Fe3Co3Ni (#107); EAM (force field); frequency of the lowest Γ-point optical mode (negative values denote imaginary frequencies): 89.22 cm^-1
Mg2Pb3S3Se2 (#44); PBEsol; lattice parameter a: 4.004 angstrom; cell length b: 5.807 angstrom; length of lattice vector c: 20.41 angstrom; density: 6.471 g/cm³; mean NN distance: 2.750 angstrom
digallium pentatelluride (#87), uniaxial [100] strain of +3%; PET-OMat-S+D3(BJ) (machine-learned potential); volume per atom: 31.0 Å^3/atom
Pb3SnS4 (Pmn21); PBEsol; volume per atom: 25.4 Å^3/atom
hanawaltite (Hg7O3Cl2), +2% isotropic strain within the (001) plane; HSE06; computed band gap: 1.85 eV
Co3Al4 (I4/mmm); r2SCAN; E_form: -0.34 eV per atom
KLaZrSnO6 (#82), biaxially strained by +2% in the (110) plane, cell otherwise fixed; r2SCAN; hole effective mass m_h* harmonically averaged over directions: 1.744 m_e; elastic strain energy: 12.91 meV/atom; mean in-plane stress σ_∥ (positive = tensile): 7.520 GPa
C12H4I4O2S4 (#2), P = 4.5 GPa; rVV10; computed band gap: 0.00 eV
C14H18Br2N2Pd (#2), P = 2 GPa; r2SCAN+D3(BJ); volume per atom: 9.0 Å^3/atom [measured: C14H18Br2N2Pd (P-1) at ambient pressure: volume 10.39 Å³/atom (100 K, diffraction)]
Ba2Al2O5 (P4/mmm); rigid-ion Morse (force field); elastic stiffness coefficient c11: 159.1 GPa; elastic stiffness coefficient c12: 160.9 GPa; elastic stiffness coefficient c13: 71.05 GPa; elastic stiffness coefficient c33: 202.7 GPa; elastic stiffness coefficient c44: 69.05 GPa
B7N2P3As2 (#160); PET-OMAD-S (machine-learned potential); volume per atom: 10.5 Å^3/atom
triclinic rubrene (C42H28) (P-1); rVV10 (remark: doubtful: the cell isn't fully relaxed); E_form: -0.06 eV per atom
SrLa3Te4 (Cmmm); PBEsol; E_form: -1.61 eV per atom
RbKS (#62); SCAN; volume per atom: 32.2 Å^3/atom
LaGaPBi (#20); PET-MAD-S 1.6 (machine-learned potential); K_0: 62 GPa
Sr2YScCu4Zn4 (#12); PBEsol; DOS near E_F (about ±0.4 eV): 0.726 states/eV per atom; Voigt–Reuss–Hill shear modulus: 18.10 GPa; E_Hill: 49.18 GPa; Poisson's ratio (Hill): 0.358; longitudinal sound velocity v_l (polycrystalline): 3.782 km s⁻¹; speed of sound (shear waves, polycrystal): 1.777 km s⁻¹
Co4Zn3Sn (#139); HSE06; computed band gap: 0.00 eV
ordered CaAl0.5Ga0.5N (#119); HSE06 (remark: doubtful); DOS near E_F (about ±0.4 eV): 0.102 states/eV per atom
Cd2Si2PAs3 (P1); r2SCAN; volume per atom: 23.2 Å^3/atom
Co3Ni (#166); MACE-MPA-0 (machine-learned potential); E_form: 0.01 eV per atom
C4H10O (#1); SevenNet-0+D3(BJ) (machine-learned potential); volume per atom: 7.8 Å^3/atom [measured: volume 7.99 Å³/atom (110 K, diffraction)]
LaCu2Ga (#194); PBEsol; computed band gap: 0.00 eV
ilmenite-type calcium tin oxide, -1.5% isotropic strain within the (0001) plane; PBEsol+D3(BJ) (remark: doubtful); hole effective mass m_h* harmonically averaged over directions: 2.458 m_e
Ba3HfGeO7 (#107); r2SCAN; volume per atom: 14.8 Å^3/atom
C2As4O4Se3 (#15); SevenNet-0+D3(BJ) (machine-learned potential); volume per atom: 19.8 Å^3/atom
Ni2AgAl4 (#160); EAM (force field) (remark: doubtful: it relaxed to a cell whose proportions differ from the given one's by over 8%); K_0: 100 GPa
CaOF (#12), +3.6% isotropic strain within the (001) plane; mBEEF; electron band mass: 1.36 m_e
Li2GeF6 (P321); r2SCAN; E_form: -2.96 eV per atom
In2AlAsSb2 (#22), at the lattice parameters of In2AlPSb2; OFR2; DOS near E_F (about ±0.2 eV): 0.391 states/eV per atom
Na2Hg2CaBi2 (#166); PBEsol; DOS near E_F (about ±0.2 eV): 0.344 states/eV per atom
FeCoPt5 (#160); r2SCAN; volume per atom: 14.5 Å^3/atom
Sb3Ga3N5As (#156), +1% isotropic strain within the (0001) plane; HSE06+D3(BJ); computed band gap: 0.00 eV